Computed values

* cubic iron (Fe) in Im3̄m, #229, ferromagnetic: rSCAN electronic DOS in a window of about ±0.4 eV centered on the Fermi energy 0.608 states/eV per atom, spin polarization around the Fermi energy -58.61 %, maximum site-projected spin moment 2.737 Bohr magnetons [measured: Fe (bcc, Im-3m): ordered moment = 2.22 μB (for Fe, polarised neutron diffraction)]
* rhombohedral bismuth manganite (BiMnO₃) in R3, #146: r2SCAN meta-GGA (remark: not the ground state) volume 12 A^3/atom
* Br₂HfN₂Zr, two-dimensional (2D) nanosheet, in-plane uniaxial ε = +1.5%, ⊥ shortest lattice translation: DFT-LDA computed electronic band gap 1.8 eV
* cubic Cs₂F₆Pb in Fm3̄m, #225, under 0.5 GPa pressure: r2SCAN meta-GGA computed electronic band gap 4.5 eV
* AlOCl in Pmmn, +1% uniaxial strain along [100]: PBE+D3(BJ) (remark: without LO-TO splitting) ω_max(Γ) 798 cm^-1
* rock salt mercuric oxide in Fm3̄m, #225: r²SCAN+D3(BJ) E_form -0.3 eV per atom [measured: HgO (montroydite, Pnma): formation enthalpy = -21.71 kcal/mol (red form)]
* orthorhombic AlIn₃N₂P₂ in Ima2, #46: DFT-LDA (remark: doubtful: it includes the strain energy of another functional's geometry) E_form -0.3 eV per atom
* monoclinic NbO₁₀TaV₂ in Pm, #6, uniaxial strain ε = -1% along [010]: GGA-PBE volume 13 A^3/atom
* hexagonal ClH₂Lu in P6/mmm, #191: PET-OMAD-S (machine-learned potential) Voigt–Reuss–Hill shear modulus 25.59 GPa, isotropic Young's modulus in the Voigt–Reuss–Hill (VRH) scheme 68.02 GPa, elastic stiffness c11 132.8 GPa, elastic stiffness c12 44.31 GPa, elastic stiffness c13 -4.01 GPa, elastic stiffness c33 268.3 GPa
* monoclinic TiW in P2₁/m, #11, +1.5% biaxial strain parallel to (001): PET-MAD-S 1.6 (machine-learned potential) volume 16 A^3/atom
* GeSi3O8 in P3, +1% biaxial strain in the (10-10) plane: GGA-PBE computed electronic band gap 4.3 eV
* tetragonal BaHf₂O₆Sr in P4/mmm, #123, +1.2% shear deformation between [110] and [001]: GGA-PBEsol (remark: doubtful: the result may have an error that comes from the set-up or the analysis) CBM effective mass 0.47 m_0
* cubic tungsten (W) in Im3̄m, #229: revPBE volume 16 A^3/atom [measured: volume = 15.85 Å³/atom (298 K, diffraction)]
* tetragonal Hf₂Se₈TiZr in P4̄2m, #111: DFT-LDA volume 22 A^3/atom
* cubic indium (In) in I4̄3d, #220: r2SCAN meta-GGA computed electronic band gap 0.0 eV [measured: In (I4/mmm): band gap = 0 eV (a metal, no gap)]
* tetragonal N₂TiZr in P4/mmm, #123: GGA-PBEsol volume 11 A^3/atom
* orthorhombic AuCu₂Sn in Pmmn, #59, +1.12% shear deformation between [001] and [010]: r2SCAN meta-GGA computed electronic band gap 0.0 eV
* cubic Ge₄SiTi₃ in P4̄3m, #215, lattice parameters set to Sn₃SiGe₄ values: GGA-PBE bulk modulus B 36 GPa
* tetragonal magnesium metastannate (MgSnO₃) in P4mm, #99: DFT-LDA E_form -2.1 eV per atom
* Ga5AlN6 in Cm, +2.4% biaxial strain in the (010) plane: GGA-PBEsol lattice parameter a 10.75 Å, b 3.129 Å, lattice constant c 9.163 Å, density ρ 5.474 g/cm³, mean nearest-neighbour distance 1.946 Å, shortest center-to-vertex distance in the Al coordination polyhedron 1.915 Å
* monoclinic B₄Ti₃V in Pm, #6: GGA-PBEsol electronic DOS in a window of about ±0.2 eV centered on the Fermi energy 0.493 states/eV per atom
* monoclinic As₄In₅P in Cm, #8: r2SCAN meta-GGA volume 28 A^3/atom
* TmAg2B2C in I4/mmm: GGA-PBE electronic DOS in a window of about ±0.2 eV centered on the Fermi energy 1.349 states/eV per atom, spin polarization around the Fermi energy -83.98 %, maximum site-projected spin moment 1.337 Bohr magnetons
* AuInCr4S8 in F-43m, spins alternating (001) planes: PBE+rVV10L (remark: doubtful: it includes the strain energy of another functional's geometry) total energy with respect to the ferromagnetically initialized calculation 36.55 meV per Cr atom